Simulation summary

| crystal | symmetry | case | method | average volume per atom [Å³/atom] | lab value |
|---|---|---|---|---|---|
| brannerite-type ZnV2O6 | - | -1.2% axial strain in the [010] direction | PBEsol | 11 | unstrained ZnV2O6 (C2): volume = 11.07 Å³/atom (diffraction) |
| Sb2AlP3 | P-3m1 | - | PET-OMat-S (machine-learned potential) | 20 | - |
| SnGeS3Se | Ima2 | +3% biaxial strain parallel to (001) | PBEsol | 23 | - |
| CrS2 | Fd-3m | +3% biaxial strain in the (001) plane | PET-OMat-S (machine-learned potential) | 18 | - |